DFT results

HISS gives Ni3Al2AgCu9 in Cm a calculated bandgap of 0.0 eV.
DFT (PBEsol) gives AlBP2(100) in Pmn2_1 (12.1 Å film) an ionization energy of 5.2 eV.
HSE06 hybrid DFT gives Mn substituting for Sn in Ca2SnO4 in Pbam (1 in 8) an energy of substitution of 0.6 eV.
r²SCAN+SOC predicts that SrCa3Pt in Pm-3m has a N(E) within ~0.4 eV of E_F of 0.670 states/eV per atom.
r2SCAN meta-GGA gives a neutral sulfur vacancy (V_{S}) (site 2 of 3) in NbW2S3Te3 in Cm (27-atom cell, from the pure elements) (remark: doubtful: it includes the strain energy of another functional's geometry) a defect formation enthalpy ΔH_f of 3.1 eV.
GAM gives zinc substituting for aluminum (Zn_{Al}) (next to 9 Al and 3 Pt) in PtCu3Al3 in R3m (1 in 12) (remark: doubtful: it includes the strain energy of another functional's geometry) an energy of substitution of 0.4 eV.
r²SCAN+rVV10 gives Mg3LuSc2N3O3 in C2/m (remark: doubtful: it includes the strain energy of another functional's geometry) an enthalpy of mixing ΔH_mix from the P4/mmm end members MgScNO and MgLuNO of 8.109 meV atom⁻¹.
DFT-LDA predicts that tellurium substituting for sulfur (Te_{S}) (next to 1 Cu and 3 Ti) in Cu2Ti3CrS8 in R-3m (1 in 16) (remark: not the ground state; doubtful: it includes the strain energy of another functional's geometry) has an energy of substitution of 2.0 eV.
HSE06 hybrid DFT gives TaMn2B4(010) in Immm (6.2 Å film) a N(E) within ~0.2 eV of E_F of 0.312 states/eV per atom, a spin polarisation near the Fermi level of 17.63 % and a largest local magnetic moment (spin contribution) of 3.486 μB.
LMBJ gives alpha-PbO2-type SnO2 in Pbcn a calculated largest gap near E_F of 3.463 eV and a calculated HOMO-LUMO gap of 3.463 eV. Measurements on SnO2 (Pbcn) find a band gap of 3.74 eV (film, optical transmission).
HSE12 gives Zr3RuO(110) in Cmcm (12.6 Å film) a N(E) within ~0.2 eV of E_F of 0.486 states/eV per atom.
BEEF-vdW predicts that Ta5Mo in P-3m1 has a N(E) within ~0.4 eV of E_F of 1.124 states/eV per atom.
HSE06 hybrid DFT gives BaAg2HfSe4(001) in I222 (4.2 Å film) a calculated bandgap of 3.2 eV.
DFT-LDA gives CsPbI3 in Cmcm a calculated bandgap of 2.1 eV.
HISS+SOC predicts that K2PdS2(010) in Cmc2_1 (17.2 Å film) has a calculated bandgap of 1.8 eV.
vdW-DF3-opt1 gives magnesium substituting for palladium (Mg_{Pd}) (site 2 of 3) in vysotskite (PdS) in P4_2/m (1 in 16) (remark: doubtful: it includes the strain energy of another functional's geometry) an energy of substitution of -1.5 eV.
DFT (PBEsol) predicts that Ru3RhPt2(11-20) in P3m1 (8.1 Å film) has a N(E) within ~0.2 eV of E_F of 1.520 states/eV per atom.
r²SCAN+rVV10 predicts that Ta4Mo3 in C2/m has a N(E) within ~0.2 eV of E_F of 0.702 states/eV per atom.
EAM (force field) gives Pt2PdNi4 in R3m a V/N of 13 Å³ per atom.
PET-OMat-S (machine-learned potential) gives nickel substituting for platinum (Ni_{Pt}) (next to 3 Mg and 6 Sn) in MgPtSn in P-62m (1 in 9) an energy of substitution of 0.8 eV.
r²SCAN+rVV10 predicts that selenium substituting for silicon (Se_{Si}) in stannite-type Cu2ZnSiTe4 (1 in 4) has a calculated largest gap near E_F of 0.205 eV and a calculated HOMO-LUMO gap of 0.205 eV. In experiments on undoped Cu2ZnSiTe4 (stannite, I-42m), the band gap is 1.47 eV (300 K, direct).
TM gives SrCO3(110) in Ama2 (10.7 Å film) an ionization energy of 5.6 eV.
DFT (PBEsol) predicts that an isolated sheet of Sn3TeSe8 has an electron affinity (EA) of 5.2 eV.
PET-MAD-S 1.6+D3(BJ) (machine-learned potential) gives ZnAlPS in R3m a bulk modulus K of 79 GPa.